Crystal  Symmetry  Case  expt.  Theory  Remark  Highest-frequency Γ mode without LO–TO splitting [cm-1]
GaGeSb$_2$  R$\bar{3}$m, rhombohedral  -  -  DFT-r2SCAN  without LO-TO splitting  145
Ca2PdSn  P4/mmm  -  -  DFT-PBEsol  without LO-TO splitting  198
TiCu$_3$  Pm$\bar{3}$m, cubic  -  -  DFT-HSE06  doubtful; without LO-TO splitting  235
Zn$_2$Al  C2/m, monoclinic  using the Au$_2$Al cell parameters  -  DFT-PBEsol  without LO-TO splitting  239
tetragonal BaO$_2$  -  -4.5% isotropic strain within the (110) plane  unstrained BaO2 (I4/mmm): highest zone-centre phonon 843 cm⁻¹ (powder, Raman)  DFT-r2SCAN  without LO-TO splitting  953
Ba$_2$SrCdS$_4$  Cmmm, orthorhombic  -  -  DFT-PBEsol  without LO-TO splitting  263
NiAlH$_6$  R$\bar{3}$, rhombohedral  -  -  DFT-HSE06  without LO-TO splitting  2018
SrCuAgGeS$_3$Se  P1, triclinic  pressure: 2 GPa  -  PET-OMAD-S (machine-learned potential)  without LO-TO splitting  390